Formula; Space group; System; observed; Functional; Remark; Result
C3Nb2TaW3; P3m1; neutral niobium-on-tantalum antisite defect, supercell size: 36 atoms, reference: pure elements; -; r²SCAN; -; ΔE_f 0.1 eV
FePd3; P63/mmc; -; FePd3 (ordered AuCu3 type, Pm-3m): ordered moment 2.73 μB (for Fe); LDA; -; "DOS near E_F (about ±0.4 eV) 0.926 states/eV per atom; near-E_F spin polarization -41.01 %; largest atomic spin magnetic moment 3.162 μB"
MgZn4S4Se; Imm2; -; -; GGA-PBEsol; -; "transverse sound velocity v_t of the polycrystalline aggregate 2.682 km s⁻¹; Debye temperature from elastic constants 327.0 K"
ScGa2AlN4; P-4m2; neutral Ga vacancy, 32-atom cell; -; r²SCAN; doubtful: the cell, or its vacuum, may be too small for this result; "average outward relaxation of the first-neighbor shell around the defect 0.529 Å; maximum change in position of a host atom 0.882 Å"
GaPtSi; P4/nmm; neutral silicon-on-gallium antisite defect, supercell size: 24 atoms, reference: pure elements; -; HSE; doubtful: it includes the strain energy of another functional's geometry; ΔE_f 0.2 eV
As3Ge2Hg2P; C2; -; -; MACE-MPA-0 (machine-learned potential); -; formation enthalpy 0.1 eV/atom
Au2PSr (100) surface; I-4m2; 4.3 Å thick film; -; HSE; -; theoretical VBM–CBM gap 0.0 eV
Cd6S2Se3Te; Pm; -; -; HSE06@PBE; -; "theoretical maximum gap around the Fermi energy 1.080 eV; theoretical energy separation between the highest filled and lowest empty states 1.080 eV"
AlCa2Zn7; P-4m2; tantalum on the calcium site, 1 out of 8; -; PET-OMat-S (machine-learned potential); -; energy of substitution 2.3 eV
C4Ta3Zr; I4/mmm; neutral tantalum vacancy (site 1 of 2), supercell size: 40 atoms, reference: pure elements; -; HSE; doubtful: it includes the strain energy of another functional's geometry; ΔE_f 5.3 eV
In2NbSe6Ta2 (10-11) surface; R32; 10.1 Å thick film; -; HSE; -; theoretical VBM–CBM gap 0.0 eV
Cu2V; -; (101) surface slab, parent-cubic {331} orientation, thickness of about 10 Å, with replacement of the outermost copper by nickel; -; GGA-PBEsol; -; DOS near E_F (about ±0.2 eV) 1.135 states/eV per atom
Ag3CsSe2; C2/m; neutral selenium vacancy (site 2 of 2), supercell size: 36 atoms, reference: pure elements; -; r²SCAN; -; ΔE_f 1.8 eV
CaGa4O7; C2/c; lead on the gallium site (site 2 of 2), 1 out of 8; -; MACE-MPA-0 (machine-learned potential); -; energy of substitution 3.4 eV
BBaCuSe3; C2/m; -; -; r²SCAN; -; theoretical direct band gap 1.056 eV
RhPt2Ni2Al5; P4/mmm; (110) surface, 4.2 Å film; -; HSEsol+SOC; doubtful: it includes the strain energy of another functional's geometry; surface energy σ 1.8 J/m²
CaIn4La2Sr; R-3m; tin on the indium site (14-fold site), 1 out of 16; -; GGA-PBEsol; -; energy of substitution -0.5 eV
RuCoSi2; P21; (100) surface, 9.1 Å film; -; r²SCAN; doubtful: it includes the strain energy of another functional's geometry; surface energy σ 2.7 J/m²
LaPt2Y (010) surface; Amm2; 11.5 Å thick film; -; MS-B86bl; doubtful: it includes the strain energy of another functional's geometry; surface energy σ 1.2 J/m²
Mo3Ta5; P4/mmm; neutral molybdenum-on-tantalum antisite defect (site 3 of 3), 32-atom host supercell; -; r²SCAN; -; DOS near E_F (about ±0.4 eV) 0.852 states/eV per atom
Al2O4Zn spinel; Fd-3m; selenium on the aluminum site, 1 out of 16; -; r2SCAN+rVV10; -; "total spin moment per cell 1 μB; largest atomic spin magnetic moment 0.375 μB"
CdZn3O4; Pmn21; Se substituting for O (site 1 of 3), 1 in 16; CdZn3O4 (alloy, P63mc): band gap 2.46 eV (film, near-band-edge luminescence); LDA; -; "theoretical maximum gap around the Fermi energy 0.434 eV; theoretical energy separation between the highest filled and lowest empty states 0.434 eV"
L12 AuCu3; Pm-3m; manganese on the gold site, 1 out of 8; -; GGA-PBEsol; -; "DOS near E_F (about ±0.4 eV) 0.327 states/eV per atom; near-E_F spin polarization -11.70 %; total spin moment per cell 3.495 μB; largest atomic spin magnetic moment 3.563 μB"
Ca2RaSb2 (11-20) surface; P-3m1; 10.3 Å thick film; -; N12; -; surface energy σ 0.5 J/m²
Hf3Ru4Zr; Pmmm; -; -; GGA-PBEsol; -; DOS near E_F (about ±0.4 eV) 0.309 states/eV per atom
LuScV2O8; I-4; -; -; vdW-DF; doubtful: it includes the strain energy of another functional's geometry; formation enthalpy -3.1 eV/atom
Pb5Se2Te3 (100) surface; I4/mmm; 8.9 Å thick film; -; LDA; -; surface energy σ 0.4 J/m²
Bi2CsLiNa4; P3m1; -; -; PBEsol+SOC; doubtful: it includes the strain energy of another functional's geometry; excess enthalpy over a mechanical mixture of P3m1 CsNa5Bi2 and P3m1 CsLi5Bi2 26.51 meV/atom
Au5Cu3Sn8; P3m1; lead on the tin site (site 6 of 8), 1 out of 24; -; BEEF-vdW; -; DOS near E_F (about ±0.4 eV) 0.355 states/eV per atom
beta′-Mg9Si5; -; cadmium on the magnesium site (4-fold site), 1 out of 18; -; HSEsol; -; DOS near E_F (about ±0.4 eV) 0.048 states/eV per atom
Co12HfSi8Ti; P-6m2; -; -; GGA-PBEsol; -; "DOS near E_F (about ±0.4 eV) 0.691 states/eV per atom; excess enthalpy over a mechanical mixture of P-6m2 Co6TiSi4 and P-6m2 Co6HfSi4 0.159 meV/atom"
PbTaNbV2O11; R3m; -; -; HSE; -; "energy at which optical absorption first reaches 10 per micrometre 4.670 eV; reflectance at 589 nm 12.26 %; refractive index at a wavelength of 589 nm 2.077; extinction coefficient at 589 nm 0.000; refractive index at a wavelength of 193 nm 2.301; extinction coefficient at 193 nm 1.260"